Simulation summary

PBEsol predicts that monoclinic SrMg₂NiF₈ (strontium magnesium nickel fluoride) in P2/m has a cell volume per atom of 12.8 Å^3/atom. PBEsol predicts that rhombohedral Pb₂Zn₂S₃Te in R3m has a cell volume per atom of 26.8 Å^3/atom. PBEsol gives monoclinic Pb₃CdSeTe₃ in Cm a me* of 0.16 m_e. MS1 predicts that cubic VGaF₃ (vanadium gallium fluoride) in Pm3̄m has a maximum site-projected spin moment of 2.661 Bohr magnetons. rev-vdW-DF2 predicts that tetragonal MgSn₃O₄ (magnesium tin oxide) in P4mm (at 1 GPa) has a cell volume per atom of 17.1 Å^3/atom. HSE06 gives tetragonal ordered GaAs₀.₈₇₅Sb₀.₁₂₅ in I4̄2m (remark: doubtful: it includes the strain energy of another functional's geometry) an E_form of -0.43 eV/atom. r2SCAN predicts that tetragonal CuTa₂Sb₃ (copper tantalum antimonide) in P4̄m2 has an elastic stiffness constant C33 of 257.7 GPa, an elastic stiffness constant C44 of 83.14 GPa, a Poisson's ratio (Voigt–Reuss–Hill average) of 0.256, a speed of sound (longitudinal, polycrystalline) of 4.670 km s⁻¹, a S-wave velocity of the polycrystalline material of 2.675 km s⁻¹ and an elastic Debye temperature θD of 327.8 K. r2SCAN gives Pd2AuTl in P42/mmc a D_calc of 14.60 g/cm³, a ⟨dNN⟩ of 2.830 Å, an a-axis length of 6.759 Å and a unit-cell edge length c of 6.115 Å. MACE-MPA-0 (machine-learned potential) predicts that orthorhombic ordered Hg₀.₇₅Zn₀.₂₅Te in Amm2 has a cell volume per atom of 35.2 Å^3/atom. r2SCAN predicts that In2B2Al3P7 in R3m has a me* of 0.18 m_e. GFN1-xTB (tight binding) gives Cu in Fm-3m a shear modulus (VRH average) of 17.89 GPa, an aggregate Young's modulus Y (VRH) of 49.58 GPa, an elastic stiffness constant C11 of 86.84 GPa, an elastic stiffness constant C12 of 64.76 GPa, an elastic stiffness constant C44 of 24.73 GPa and a Poisson's ratio (Voigt–Reuss–Hill average) of 0.385. Measurements on it find a shear modulus of 46 GPa (298 K, annealed), a Young's modulus of 123 GPa (approximate value), a C11 of 168.4 GPa (single crystal, 300 K, adiabatic), a C12 of 121 GPa (fcc, single crystal), a C44 of 75.7 GPa (single crystal, 298 K) and a Poisson's ratio of 0.34 (polycrystal, 295 K). DD-RSH-CAM predicts that Bi2LaGaO6 in R3 (on the lattice of Bi2LaAlO6) has a computed energy gap of 4.58 eV. rev-vdW-DF2 predicts that RuO4 in C2/c (+1% biaxial strain in the (001) plane) has a strain energy Es of -0.112 meV/atom and an average in-plane stress (tensile positive) of 0.243 GPa. M06-2X predicts that rhombohedral PbCdSTe in R3m has a computed Eg (direct) of 3.502 eV. HSE06 gives Cs3Na3As2 in P3m1 (remark: doubtful: two programs disagree under PBEsol) a unit-cell edge length c of 13.50 Å. LDA gives orthorhombic ScAgHfSe₄ (scandium silver hafnium selenide) in Imma (remark: doubtful: it includes the strain energy of another functional's geometry) an E_form of -1.17 eV/atom.